Calculated properties

HSE06+D3(BJ) gives the neutral S vacancy (next to 1 Sn and 2 Ti) in HfS$_6$SnTi (Cm) (27-atom cell) a calculated maximum gap around the Fermi energy of 0.543 eV and a calculated highest occupied to lowest unoccupied eigenvalue gap of 0.000 eV.
HSE06 gives Ge substituting for S in Ag4TeO4S (P213) (1 in 4) a calculated maximum gap around the Fermi energy of 1.189 eV and a calculated highest occupied to lowest unoccupied eigenvalue gap of 0.000 eV.
HSE06 predicts that a neutral native Rb interstitial in glaserite-type NaO$_8$Rb$_3$Ru$_2$ (28-atom cell) has a calculated maximum gap around the Fermi energy of 1.232 eV, a calculated highest occupied to lowest unoccupied eigenvalue gap of 0.054 eV, a cell spin magnetic moment of 7 μ_B and a maximum local spin moment of 0.935 μ_B.
HSE06 predicts that Br$_4$MoO (I4) has a calculated maximum gap around the Fermi energy of 1.217 eV and a calculated highest occupied to lowest unoccupied eigenvalue gap of 1.217 eV.
As measured, undoped Ba2InSe5Y (Cmc21) has a band gap of 2.31 eV (powder, diffuse reflectance). HSE06 predicts that Te replacing Se (next to 1 Y) in Ba$_2$InSe$_5$Y (P2$_1$) (1 in 20) has a calculated maximum gap around the Fermi energy of 1.935 eV and a calculated highest occupied to lowest unoccupied eigenvalue gap of 1.935 eV.
HISS gives the neutral O vacancy (next to 1 Fe) in Fe$_2$O$_4$Y (C2/m) (28-atom cell) (remark: doubtful: a label or description may not fit the structure that was computed) a calculated maximum gap around the Fermi energy of 1.164 eV, a calculated highest occupied to lowest unoccupied eigenvalue gap of 0.787 eV, a cell spin magnetic moment of 0.000 μ_B and a maximum local spin moment of 4.063 μ_B.
HSE06 predicts that Ge$_2$SiSn (Pmc2$_1$) has a calculated maximum gap around the Fermi energy of 0.366 eV and a calculated highest occupied to lowest unoccupied eigenvalue gap of 0.366 eV.
DD-r²SCANH predicts that Al$_2$Ga$_3$P$_4$Sb (Imm2) has a calculated maximum gap around the Fermi energy of 1.607 eV and a calculated highest occupied to lowest unoccupied eigenvalue gap of 1.607 eV.
mTASK predicts that In$_3$N$_8$Sc$_5$ (Fmm2) has a calculated maximum gap around the Fermi energy of 2.392 eV and a calculated highest occupied to lowest unoccupied eigenvalue gap of 2.392 eV.
DD-RSH-CAM gives I replacing Se in Ba$_2$O$_2$SeTeZn$_2$ (P3m1) (1 in 4) (remark: doubtful) a calculated maximum gap around the Fermi energy of 0.933 eV, a cell spin magnetic moment of 0.500 μ_B and a maximum local spin moment of 0.030 μ_B.
TPSSh gives Zn substituting for Mg in MgAg2SnTe4 (I-42m) (1 in 5) a calculated maximum gap around the Fermi energy of 0.677 eV and a calculated highest occupied to lowest unoccupied eigenvalue gap of 0.677 eV.
HSE06 predicts that NaAg3HfS4 (P-43m) has a calculated maximum gap around the Fermi energy of 2.394 eV and a calculated highest occupied to lowest unoccupied eigenvalue gap of 2.394 eV.
When undoped ZrO2 (phase not stated) is measured, the band gap is 5.8 eV (indirect). HSE06 predicts that Cd replacing Zr in zirconia (Pca2$_1$) (12.5% Cd) has a calculated maximum gap around the Fermi energy of 3.781 eV, a calculated highest occupied to lowest unoccupied eigenvalue gap of 0.972 eV, a cell spin magnetic moment of 2 μ_B and a maximum local spin moment of 0.540 μ_B.
r2SCAN predicts that Al substituting for Ge in Ca2GeO4 (Fddd) (1 in 6) has a calculated maximum gap around the Fermi energy of 4.101 eV and a calculated highest occupied to lowest unoccupied eigenvalue gap of 0.054 eV.
HSE06+D3(BJ) gives RbVOBr4 (C2) (remark: doubtful) a calculated maximum gap around the Fermi energy of 1.945 eV.
HSE06 gives Hg12Zn6TeS11Se6 (Cm) a calculated maximum gap around the Fermi energy of 0.754 eV and a calculated highest occupied to lowest unoccupied eigenvalue gap of 0.754 eV.
HSE06 gives O replacing F (site 1 of 2) in CaIrO3-type CoF$_3$Na (1 in 18) a calculated maximum gap around the Fermi energy of 2.214 eV, a calculated highest occupied to lowest unoccupied eigenvalue gap of 2.214 eV, a cell spin magnetic moment of 19 μ_B and a maximum local spin moment of 2.841 μ_B.
DD-r²SCANH gives a neutral Ga antisite on the In site (site 1 of 4) in Ga$_4$In$_4$Se$_7$Te (Pm) (32-atom cell) a calculated maximum gap around the Fermi energy of 1.569 eV and a calculated highest occupied to lowest unoccupied eigenvalue gap of 1.569 eV.
r2SCAN gives N replacing O (site 4 of 4) in GeHf$_2$O$_8$Sn (Cmm2) (1 in 32) a calculated maximum gap around the Fermi energy of 2.092 eV and a calculated highest occupied to lowest unoccupied eigenvalue gap of 2.092 eV.
HSE06 predicts that Ag$_2$SiTe$_4$Zn (I$\bar{4}$2m) has a calculated maximum gap around the Fermi energy of 1.030 eV and a calculated highest occupied to lowest unoccupied eigenvalue gap of 1.030 eV.
HSE06 gives C substituting for As (next to 3 As and 1 Fe) in FeAs4 (C2/m) (1 in 24) a calculated maximum gap around the Fermi energy of 0.349 eV and a calculated highest occupied to lowest unoccupied eigenvalue gap of 0.000 eV.
vdW-DF-C09 gives Al4CO4 (Cmc21) a calculated maximum gap around the Fermi energy of 3.807 eV and a calculated highest occupied to lowest unoccupied eigenvalue gap of 3.807 eV.
GW (G0W0 from HSE06) predicts that Hg replacing Cd (site 2 of 3) in Cd$_3$S$_3$Te$_2$Zn$_2$ (Cm) (1 in 9) has a calculated maximum gap around the Fermi energy of 1.595 eV and a calculated highest occupied to lowest unoccupied eigenvalue gap of 1.595 eV.
As measured, Gd2O4Sr (Pnma) has an ordered moment of 6.8 μB (for Gd, 1.6 K, powder neutron diffraction). HISS gives Gd$_2$O$_4$Sr (Fd$\bar{3}$m) a calculated maximum gap around the Fermi energy of 5.606 eV, a calculated highest occupied to lowest unoccupied eigenvalue gap of 5.606 eV and a maximum local spin moment of 6.931 μ_B.
As measured, undoped HgO (Pnma) has a band gap of 2.2 eV (at an unstated temperature). HSE06+D3(BJ) gives H replacing O in hexagonal mercuric oxide (16.7% H) a calculated maximum gap around the Fermi energy of 0.258 eV and a calculated highest occupied to lowest unoccupied eigenvalue gap of 0.000 eV.
DSH predicts that Br$_2$Cl$_2$Hf (P2/c) has a calculated maximum gap around the Fermi energy of 5.904 eV and a calculated highest occupied to lowest unoccupied eigenvalue gap of 5.904 eV.
In experiments on As2Te3 (monoclinic, C2/m), the band gap is 1.0 eV (0 K). HSE06+D3(BJ) gives arsenic telluride (P$\bar{1}$) a calculated maximum gap around the Fermi energy of 0.552 eV and a calculated highest occupied to lowest unoccupied eigenvalue gap of 0.552 eV.
When undoped MgSiO3 (enstatite, Pbca) is measured, the band gap is 8.8 eV (300 K, normal-incidence specular reflectance). HSE06 predicts that Pt replacing Si in akimotoite (magnesium metasilicate) (1 in 8) has a calculated maximum gap around the Fermi energy of 5.412 eV and a calculated highest occupied to lowest unoccupied eigenvalue gap of 5.412 eV.
In experiments on Ga2Al3N5 (alloy, P63mc), the band gap is 5.0 eV (film, 10 K, band-edge photoluminescence peak). PBEsol predicts that S substituting for N (site 2 of 3) in Ga2Al3N5 (C2/m) (1 in 20) has a calculated maximum gap around the Fermi energy of 1.672 eV and a calculated highest occupied to lowest unoccupied eigenvalue gap of 0.000 eV.
PBEsol gives AlIn$_3$N$_4$ (Pm) a calculated maximum gap around the Fermi energy of 0.297 eV and a calculated highest occupied to lowest unoccupied eigenvalue gap of 0.297 eV.
WC predicts that BClCuH$_4$O$_4$ (P4/n) has a calculated maximum gap around the Fermi energy of 3.230 eV and a calculated highest occupied to lowest unoccupied eigenvalue gap of 0.081 eV.
rev-vdW-DF2 predicts that B5P2AsSb2 (Imm2) has a calculated maximum gap around the Fermi energy of 0.612 eV and a calculated highest occupied to lowest unoccupied eigenvalue gap of 0.612 eV.